Computed values

compound & symmetry & method & cell volume per atom [Å^3/atom] & measured \\
\hline
CoSb2O6 & P42/mnm & optB86b-vdW & 11.5 & volume = 11.14 Å³/atom (diffraction) \\
γ-TiAl & P4/mmm & r²SCANh & 16.2 & - \\
olivine-type cadmium orthogermanate & Pnma & B3LYP & 14.2 & volume = 13.54 Å³/atom (diffraction) \\
La$_{3}$Si$_{2}$ & P4/mbm & MS2 & 27.5 & - \\
C15 Ni$_{2}$Sc & - & r²SCAN+D4 & 13.3 & volume = 13.72 Å³/atom (diffraction) \\
phenakite-type dilithium tetrafluoroberyllate & - & revPBE+D3 & 11.1 & volume = 10.82 Å³/atom (diffraction) \\
columbite manganese(II) niobate & - & HSE06 & 11.8 & volume = 11.73 Å³/atom (diffraction) \\
magnetite (triiron tetraoxide) & Fd-3m & r²SCAN0 & 10.5 & volume = 10.57 Å³/atom (diffraction) \\
vulcanite CuTe & Pmmn & r2SCAN & 24.0 & volume = 22.45 Å³/atom (diffraction) \\
MoCeO$_{4}$Cl & Pc & MS2 & 15.7 & volume = 15.71 Å³/atom (297 K, diffraction) \\
Ti2SnC MAX phase & P63/mmc & PBEsol & 14.5 & - \\
ThS & Fm-3m & vdW-DF-cx & 22.8 & volume = 22.80 Å³/atom (diffraction) \\
monazite samarium(III) phosphate & - & RPBE & 12.7 & volume = 11.76 Å³/atom (diffraction) \\
strontium selenate & P2$_{1}$/c & revTPSS & 14.8 & volume = 14.52 Å³/atom (diffraction) \\
bixbyite lanthanum sesquioxide & - & PBEsol & 17.9 & volume = 18.62 Å³/atom (diffraction) \\
BaKB$_{5}$O$_{9}$ & P2$_{1}$/c & revTPSS & 12.8 & volume = 12.29 Å³/atom (296 K, diffraction) \\